Simulation summary

- TiSI (space group Pmmn): r²SCAN+rVV10 mean atomic volume 25.3 A^3/atom
- ZrCu<sub>4</sub>Ag (space group F-43m): the RPA on formation and cohesion (on PBEsol's orbitals) (remark: from hcp Zr) RPA formation energy -0.17 eV atom⁻¹
- K<sub>2</sub>TaO<sub>3</sub>F (space group I4mm): r2SCAN meta-GGA mean atomic volume 15.3 A^3/atom
- BiAu<sub>3</sub>I<sub>6</sub> (space group R3): r²SCAN+rVV10 mean atomic volume 38.3 A^3/atom
- LaLu<sub>2</sub>BiO<sub>6</sub> (space group P2<sub>1</sub>/m): r2SCAN meta-GGA mass density 9.06 g cm⁻³, cohesive energy of the solid 6.34 eV atom⁻¹
- CsAu3TiS4 (space group P-43m): HSE06 hybrid DFT calculated lowest direct bandgap 1.99 eV
- Ta<sub>4</sub>GeTe<sub>2</sub> (space group I4/mmm): GGA-PBE magnetic moment per atom 0.00 μ_B/atom
- EuTiO3(OH) (space group C2/m), pH: 7: a Pourbaix diagram (r²SCAN, with tabulated energies of ions and oxides) Gibbs free energy relative to the stable Pourbaix phases at 1.23 V and pH 7 0.04 eV atom⁻¹, dissolved plus gaseous atom fraction on an O- and H-free basis (pH = 7, E = 1.23 V) 50 %, volume ratio of oxygen-containing solid products to the parent phase at pH 7 and 1.23 V 0.4
- Ta<sub>6</sub>CoGe<sub>2</sub> (space group P-62m): GGA-PBE heat of formation -0.31 eV atom⁻¹
- AgCuAl<sub>2</sub>Te<sub>4</sub> (space group I-4): r²SCAN+rVV10 magnetic moment per atom 0.00 μ_B/atom
- NiTiO<sub>3</sub> (space group R3c): r²SCAN+U energy gain of the most stable altermagnetic configuration over the lowest non-altermagnetic one 2.5 meV per magnetic atom
- ZrSnTe (space group P4/nmm): r²SCAN+rVV10 mass density 7.71 g cm⁻³, E<sub>compound</sub> − E<sub>competing</sub> phases -51 meV per atom, cohesive energy of the solid 4.81 eV atom⁻¹, N(E<sub>F</sub>) 0.22 per eV per atom; vs expt.: density 7.826 g/cm³ (tetragonal, calculated from X-ray cell)